Simulation summary

SrEu2AsCl3 (space group P4/mmm, No. 123); r2SCAN+rVV10; magnetization: 0.77 T; P(E_F): 100 %
intermetallic TiNi5 (space group Cmmm, No. 65); DFT-r2SCAN (remark: metallic, and in good metals electrons carry most of the heat); ratio of bulk modulus to shear modulus: 2.25; longitudinal wave speed c_L: 6.25 km/s; transverse acoustic velocity: 3.30 km/s; average speed of sound: 3.69 km/s; T_D: 492 K; glass limit of κ_lat: 1.4 W m-1 K-1
TaW3B4 (space group Pmm2); DFT-r2SCAN; bulk modulus K: 344 GPa [measured: Ta0.25W0.75B (alloy, Cmcm): bulk modulus 340 GPa (radial X-ray diffraction in a diamond-anvil cell)]
LiY2MnS5 (space group Cmc21); DFT-HSE06; computed band gap: 1.21 eV
C18H22N2O4 (space group P-1, No. 2); DFT-HSE06; computed band gap: 5.27 eV
yttrium chromium oxide (YCrO4) (space group P21/c, No. 14); r2SCAN+U; Curie temperature: 15 K; T_MFA: 21 K; Weiss temperature: 21 K; magnon energy bandwidth: 18 meV; stiffness constant D in the magnon dispersion E = Dq²: 32 meV Å²; magnetic exchange stiffness (A_ex): 0.18 pJ/m [measured: YCrO4 (I41/amd): Curie temperature 9.2 K (by magnetic susceptibility)]
SrYIn4O8 (space group R3m); DFT-r2SCAN; reflectance at 450 nm: 8 %; reflectance at 550 nm: 4 %; reflectance at 633 nm: 9 %; reflectance at 650 nm: 12 %
intermetallic Pd2In2Al (space group P-3m1, No. 164); DFT-r2SCAN; 3p orbital population per Al atom (occupied states): 2.0; E_F-referenced center of mass of the occupied Al 3p partial DOS: -3.82 eV
Ca8As5I (space group I-4); r2SCAN+SOC; VB split-off energy: 0.26 eV; magnitude of the valence-band spin splitting: 0.00 meV; energy separation of the spin-split conduction bands: 2 meV
intermetallic AgZn5Al4 (space group C2/m, No. 12); DFT-r2SCAN; DOS at the Fermi level: 0.29 per eV per atom
intermetallic Pt8Ga2Sn (space group C2/m, No. 12); DFT-r2SCAN; CIE L*: 80; CIE 1976 a* coordinate: 1; CIE b*: 5; C*_ab: 5
PdPt3 (space group Pm-3m); DFT-r2SCAN; bulk modulus K: 240 GPa